Simulation summary

Calculations on Be2Si2BiAs3 (C2) with r2SCAN yield a volume per atom of 20.8 Å³ per atom.
With PBEsol, we obtain for BiTaS4 (Pnna) a median optical excitation energy of 2.035 eV.
With GW (G₀W₀@r2SCAN), we obtain for MgAl2O4 (R3m) a calculated lowest direct band-gap energy E_dir of 7.690 eV.
Calculations on MgMnPt2N (P4/mmm) with LDA (remark: not the ground state) yield a mean density of states in a window of roughly ±0.2 eV centred on E_F of 0.637 states/eV per atom, a spin polarization P close to the Fermi level of 13.26 % and a max. atomic spin moment m_s of 2.123 μB.
With PET-OMAD-S (machine-learned potential), we obtain for CaAuIn (Pnma) (pressurized to 4 GPa) a volume per atom of 21.9 Å³ per atom. In the lab, CaAuIn (Pnma) at ambient pressure shows a volume of 23.72 Å³/atom (diffraction).
Calculations on NbWMoCo5 (Amm2) with PET-OMat-S (machine-learned potential) yield a volume per atom of 12.6 Å³ per atom.
Calculations on Cr3Ru4Zn (R-3m) with PBEsol yield a formation energy of 0.13 eV/atom.
With EAM (force field), we obtain for CoPd2Ni9 (I4/mmm) (56% unlike-species pairs, I4/mmm ordering) a volume per atom of 11.7 Å³ per atom.
Calculations on Sr2HfTiSe6 (P4mm) with r2SCAN yield a mass per unit volume of 5.399 g cm⁻³, an average nearest-neighbour interatomic distance of 2.667 Å, a unit-cell edge length a of 5.107 Å, a c lattice constant of 10.32 Å and a ⟨d_NN⟩ (Ti site, 6-fold coordination) of 2.552 Å.
Calculations on NaInTiF6 (P312) with PET-OMat-S (machine-learned potential) yield a single-crystal elastic constant C44 of 8.02 GPa, a Poisson's ratio ν_H in the Hill approximation of 0.332, a polycrystalline longitudinal elastic wave velocity v_l of 3.277 km/s, a polycrystalline transverse sound velocity of 1.643 km/s and a θ_D^el of 209.1 K.
Calculations on Sc2O3 (Pbca) with r2SCAN yield an orientationally averaged effective hole mass (harmonic average) of 1.418 m0.
Calculations on HfO2 (Pbca) with TPSS yield an orientationally averaged effective hole mass (harmonic average) of 1.714 m0.
Calculations on Cd3Ga3Si2SbO14 (P321) with WC yield an orientationally averaged effective hole mass (harmonic average) of 2.855 m0.
Calculations on KNiGaF6 (P312) (parallel spin alignment) with PBEsol yield a volume per atom of 14.9 Å³ per atom.
Calculations on Pt10NiPd (P2/m) with r2SCAN+rVV10 yield a mean density of states in a window of roughly ±0.4 eV centred on E_F of 1.000 states/eV per atom, a spin polarization P close to the Fermi level of -5.34 % and a max. atomic spin moment m_s of 1.164 μB.
With r2SCAN, we obtain for In6AlN7 (I4/mmm) a volume per atom of 12.1 Å³ per atom.